Computed values

Task: estimate the PBEsol+D3 result for a (110) film of In2PSb (about 9 Å thick).
Answer: ionization energy 4.83 eV

Task: estimate the SG4 result for As substituting for Sb (site 2 of 3) in La2Pd3AuSb4 (C222) (1 in 12).
Answer: density of states within about 0.4 eV of the Fermi level 0.367 states/eV per atom

Q: What does PBEsol give for BaCaSnP2 (Cmc21)?
A: The formation energy is -0.87 eV/atom.

Q: What does vdW-DF3-opt1 give for YHf$_2$Rh$_3$ (P4/mmm) (remark: doubtful: it includes the strain energy of another functional's geometry)?
A: The formation energy is -0.87 eV/atom.

Task: estimate the AM05 result for La$_3$SnSb$_2$ (Immm).
Answer: density of states within about 0.2 eV of the Fermi level 0.523 states/eV per atom

Q: What does LDA give for a (10$\bar{1}$0)-oriented slab of WRu$_5$ (approximately 8 Å in thickness, {11-20}-oriented in the parent hexagonal frame, cobalt in place of the outermost ruthenium)?
A: The density of states within about 0.2 eV of the Fermi level is 1.407 states/eV per atom, the spin polarisation near the Fermi level is -23.30 % and the largest spin moment on one atom is 1.518 μB.

Task: estimate the HSE06 result for a neutral N interstitial in Co2Pt5Ni5 (C2/m) (36-atom cell, from the pure elements) (remark: doubtful: it includes the strain energy of another functional's geometry).
Answer: formation energy 1.65 eV

Q: What does r2SCAN give for the (0001) surface of MnFe4 (R-3m) (4.0 Å film)?
A: The net magnetic moment is 3.01 μB/atom.

Task: estimate the r2SCAN result for Zr6CuBi2 (P31m).
Answer: lattice constant a 7.824 Å and lattice constant c 3.810 Å

Task: estimate the PBEsol result for MnCu2TeO6 (R3) (remark: doubtful).
Answer: lattice constant a 5.219 Å and lattice constant c 13.55 Å

Task: estimate the optB88-vdW result for Cd substituting for Ga in NiGaF6 (R-3) (1 in 4) (remark: doubtful: it includes the strain energy of another functional's geometry).
Answer: substitution energy 2.98 eV

Q: What does HSE06 give for the K$_{Sr}$ defect (4-fold site) in Sr$_2$CuInO$_3$S (P4/nmm) (substitution level 1/8)?
A: The calculated widest gap near the Fermi level is 2.163 eV and the calculated gap between filled and empty levels is 0.000 eV.
In the lab, undoped Sr2CuInO3S (P4/nmm) shows a band gap of 2.29 eV (powder, diffuse reflectance).

Task: estimate the HSE06+D3(BJ) result for the In$_{Ti}$ defect in ordered Zr$_{0.5}$Ti$_{0.5}$Se$_{0.5}$Te$_{1.5}$ (Pm) (substitution level 1/4) (remark: doubtful: it includes the strain energy of another functional's geometry).
Answer: substitution energy 2.40 eV

Task: estimate the r2SCAN result for S substituting for Se (5-fold site) in Pd3Se4 (P-1) (1 in 20).
Answer: density of states within about 0.4 eV of the Fermi level 0.466 states/eV per atom

Q: What does HSE06 give for the (110) surface of RhCo4Ga5 (P4/mmm) (6.1 Å film)?
A: The density of states within about 0.2 eV of the Fermi level is 0.215 states/eV per atom and the largest spin moment on one atom is 1.806 μB.

Q: What does SevenNet-l3i5+D3(BJ) (machine-learned potential) give for the Cl$_{O}$ defect (1-fold site) in BaH$_5$O$_3$Br (P4/nmm) (substitution level 1/12)?
A: The substitution energy is 1.50 eV.

Task: estimate the r2SCAN result for the Mg$_{Pd}$ defect in PdNiGe (P4/nmm) (substitution level 1/8).
Answer: density of states within about 0.4 eV of the Fermi level 0.371 states/eV per atom

Q: What does PBEsol give for the (001) facet of NaRhF₆ (Fm3̄m, No. 225) (4.2-Å-thick slab)?
A: The work function is 7.42 eV.

Task: estimate the PBEsol result for the Sn$_{Ge}^{0}$ defect (site 1 of 5) in ordered Sn$_{0.25}$Ge$_{0.625}$Si$_{0.125}$ (Pmm2) (32 atoms per supercell).
Answer: calculated gap between filled and empty levels 0.000 eV

Q: What does HSE06 give for ordered WSe$_{0.5}$Te$_{1.5}$ (Cm)?
A: The calculated widest gap near the Fermi level is 1.265 eV and the calculated gap between filled and empty levels is 1.265 eV.

Q: What does PBEsol give for the (010) surface of KHO (P21/c) (7.9 Å film)?
A: The electron affinity is 1.04 eV.

Q: What does SG4 give for the H$_{i}^{0}$ defect in Ba$_3$Mg$_2$Al$_7$ (C2/m) (36-site supercell, all Δμ = 0 relative to the elemental phases) (remark: doubtful: it includes the strain energy of another functional's geometry)?
A: The formation energy is 0.03 eV.

Task: estimate the r2SCAN result for the Ga$_{Al}$ defect (5-fold site) in BaAuAl$_6$ (P4/mmm) (substitution level 1/24).
Answer: lattice constant a 4.451 Å, lattice constant c 8.514 Å, mean distance from the doped site to its 5 nearest neighbours 2.656 Å and change in volume per atom -0.463 %

Task: estimate the PBEsol result for Cr$_2$Rh$_5$ (C2/c).
Answer: volume 12.9 Å³/atom